DFT results

* Ta$_{2}$AlW$_{6}$Ti$_{3}$ (Imm2, No. 44): EAM (force field) mean atomic volume 16.8 Å³/atom
* ordered Sc$_{0.5}$In$_{0.5}$WN$_{3}$ (Pm, No. 6), (100) plane strained biaxially by -2%: r2SCAN meta-GGA mean atomic volume 13.9 Å³/atom
* ScAgTe2 (P-3m1): DFT (PBEsol) mean atomic volume 25.1 Å³/atom
* HfRhNiCu (Pmmm, No. 47), (001) plane strained biaxially by -0.8%: GAM mean atomic volume 14.3 Å³/atom
* Ag$_{2}$In (Cmcm, No. 63), (001) plane strained biaxially by +1.5%: HSE06 hybrid DFT mean atomic volume 19.6 Å³/atom
* WMo$_{2}$ (Fmmm, No. 69): r2SCAN meta-GGA mean atomic volume 15.7 Å³/atom
* Ti$_{2}$Ag (I4/mmm, No. 139): DFT (PBEsol) mean atomic volume 16.6 Å³/atom
* NaIrSe$_{2}$ (R3m, No. 160): DFT (PBEsol) mean atomic volume 20.7 Å³/atom
* zinc-blende ZnSe (F-43m): DFT-LDA mean atomic volume 21.5 Å³/atom; vs measured: volume 22.76 Å³/atom (diffraction)
* Ca$_{2}$MgGa$_{3}$ (R-3m, No. 166): PET-MAD-S 1.6 (machine-learned potential) mean atomic volume 22.0 Å³/atom
* calcium hafnate (C2/m, No. 12): SevenNet-0+D3(BJ) (machine-learned potential) mean atomic volume 14.0 Å³/atom
* A15 Zr$_{3}$Au: HSE06 hybrid DFT mean atomic volume 20.8 Å³/atom; vs measured: volume 20.64 Å³/atom (diffraction)
* atokite (Pd$_{3}$Sn), (110) plane strained biaxially by +1%: MACE-MPA-0 (machine-learned potential) mean atomic volume 16.9 Å³/atom; vs measured: unstrained Pd3Sn (Pm-3m): volume 15.61 Å³/atom (diffraction)
* In$_{4}$Al$_{2}$P$_{3}$Sb$_{3}$ (P3m1, No. 156): HISS mean atomic volume 27.8 Å³/atom
* ordered In$_{0.2}$Al$_{0.8}$P (R3m, No. 160), (0001) plane strained biaxially by +1%: r2SCAN meta-GGA mean atomic volume 21.8 Å³/atom
* hexagonal lithium peroxide: DFT (PBEsol) mean atomic volume 8.0 Å³/atom; vs measured: volume 8.37 Å³/atom (diffraction)
* Fe$_{4}$HfSi$_{3}$ (P4/mmm, No. 123): r2SCAN-L mean atomic volume 11.5 Å³/atom
* full-Heusler HfNi$_{2}$Sn: optB86b-vdW mean atomic volume 15.2 Å³/atom; vs measured: volume 15.19 Å³/atom (diffraction)
* Zr$_{3}$N (P6$_{3}$22, No. 182): HSE12s mean atomic volume 18.1 Å³/atom
* PtInSi (F-43m): vdW-DF-cx mean atomic volume 19.4 Å³/atom
* Cu2HgSiSTe2Se (Cm): PET-OMat-S (machine-learned potential) mean atomic volume 25.1 Å³/atom
* NbRhSb (F-43m, No. 216): HISS mean atomic volume 19.3 Å³/atom
* Hf4TeS (Amm2): r2SCAN meta-GGA mean atomic volume 21.4 Å³/atom
* ordered Hg$_{0.75}$Zn$_{0.25}$Se (R3m, No. 160): PET-OMat-S (machine-learned potential) mean atomic volume 29.0 Å³/atom
* NbAg$_{4}$ (I4/m, No. 87): PET-OMat-S (machine-learned potential) mean atomic volume 17.8 Å³/atom
* Ba$_{2}$SiF$_{8}$ (C2/m, No. 12): DFT (PBEsol) mean atomic volume 16.3 Å³/atom
* CaNi4O8 (R-3m), +1.5% biaxial strain in the (0001) plane: SevenNet-l3i5 (machine-learned potential) mean atomic volume 12.5 Å³/atom
* Ag$_{2}$PbSe$_{2}$O$_{8}$ (R-3m, No. 166): r2SCAN-L mean atomic volume 14.0 Å³/atom
* InGa$_{5}$P$_{3}$Sb$_{3}$ (P3m1, No. 156), (11-20) plane strained biaxially by -3%: DFT (PBEsol) mean atomic volume 24.2 Å³/atom
* InBPAs (Pmm2, No. 25): DFT-LDA mean atomic volume 18.2 Å³/atom
* ScGeS (P4/nmm, No. 129): PET-MAD-S 1.6 (machine-learned potential) mean atomic volume 18.0 Å³/atom
* ordered K$_{1.5}$Rb$_{0.5}$AuSb (Pm, No. 6): MACE-MPA-0 (machine-learned potential) mean atomic volume 35.6 Å³/atom